Calculated properties

| Formula | Space group | Case | measured | Method | Remark | Result |
|---|---|---|---|---|---|---|
| AlYO₃ | Pnma | - | formation enthalpy = -1813.4 kJ/mol (perovskite, 298 K) | DFT (r2SCAN) | - | formation enthalpy -3.6 eV per atom |
| Sc4TiIn5 | P4/mmm | (110) surface, 8.8 Å film | - | DFT-PBEsol | - | degree of spin polarisation around E_F 1.35 % |
| PtAgCu2Al6 | Cm | - | - | rev-vdW-DF2 | - | density of states within about 0.4 eV of the Fermi energy 0.267 states/eV per atom |
| CuAu₉ | P2/m | - | - | DFT (r2SCAN) | - | density of states within about 0.4 eV of the Fermi energy 0.259 states/eV per atom |
| AlPd₅Mg₂ | Pbam | Pb dopant on a Mg site (Pb_Mg), 1/8 substitution | - | r2SCAN+SOC | doubtful: it includes the strain energy of another functional's geometry | energy of substitution 1.5 eV |
| Ta4Nb5 | I4/mmm | (100) surface, 4.9 Å film | - | DFT (r2SCAN) | doubtful | density of states within about 0.2 eV of the Fermi energy 0.634 states/eV per atom |
| γ′-GaSe | - | 2D form, 3 monolayers | GaSe (P-6m2): ionisation energy = 5.4 eV (ultraviolet photoemission in ultrahigh vacuum) | r2SCAN+rVV10 | - | ionisation energy 5.5 eV |
| YCoRuGe2 | I-4m2 | (100) surface, 6.1 Å film | - | DFT-PBEsol | - | density of states within about 0.2 eV of the Fermi energy 0.934 states/eV per atom |
| ZrPt8 | I4/mmm | (110) surface, 11.9 Å film | - | DFT (r2SCAN) | - | density of states within about 0.2 eV of the Fermi energy 0.956 states/eV per atom |
| WCa₂O₅ | C2 | Sc dopant on a Ca site (Sc_Ca), 1/8 substitution | - | DFT-PBEsol | doubtful | calculated largest E_g near the Fermi energy 2.513 eV |
| Fr₂As₃ | Fmmm | - | - | TASK | - | calculated E_g 1.1 eV |
| Sc₂La₂Ge₂N | I4/mmm | (100) facet, t_film = 10.9 Å | - | r2SCAN+SOC | doubtful: it includes the strain energy of another functional's geometry | surface energy per unit area 1.4 J m⁻² |
| Ni3Ag3Sn2 | Pmm2 | - | - | DFT (r2SCAN) | - | density of states within about 0.4 eV of the Fermi energy 0.588 states/eV per atom |
| Mn₅HfO₆ | P-6 | - | - | DFT-PBEsol | not the ground state | formation enthalpy -1.4 eV per atom |
| CsKMg2As2 | P4mm | - | - | PET-MAD-S 1.6 (machine-learned potential) | - | elastic stiffness constant C44 11.42 GPa; Poisson's ratio (Voigt–Reuss–Hill average) 0.189; polycrystalline longitudinal sound velocity 3.436 km s⁻¹; polycrystalline shear wave velocity 2.127 km s⁻¹; θ_D from elastic constants 226.2 K |
| Sn₂Rh₆Ti₃Ge | Immm | - | - | hybrid DFT (HSE06) | - | volume per atom 15 Å³/atom |
| As₂S₂Se | - | Pb dopant on an As site (Pb_As) (site 2 of 2) in a sheet, 1/8 substitution | - | mBEEF | - | calculated largest E_g near the Fermi energy 2.422 eV; calculated energy separation between the highest filled and lowest empty states 0.000 eV |
| Mg₂C | P-3m1 | - | - | rSCAN | - | calculated E_g 0.0 eV |
| AgCd2AlS4 | Ama2 | - | - | DFT (r2SCAN) | - | harmonic mean of the directional hole effective masses 0.507 m₀ |
| GaNiO₃ | R-3 | (110) facet, t_film = 8.0 Å | - | hybrid DFT (HSE06) | - | net magnetization 0.2 μB per atom |
| Sc₈C₂N₃ | C2/m | - | - | DFT (r2SCAN) | - | formation enthalpy -1.3 eV per atom |
| Ni₂Zr₂P₃ | P-1 | - | - | WC | - | density of states within about 0.4 eV of the Fermi energy 0.459 states/eV per atom |
| In3Ga2Sb5 | I-4m2 | (100) surface, 9.0 Å film | - | DFT (LDA) | - | ionisation energy 4.7 eV |
| CuSiO3 | Pmma | Nb substituting for Si, 1 in 8 | undoped CuSiO3 (dehydrated dioptase, R-3): band gap = 3.52 eV (powder, 300 K, UV-VIS reflectance) | rVV10 | not the ground state; doubtful | calculated largest E_g near the Fermi energy 0.941 eV |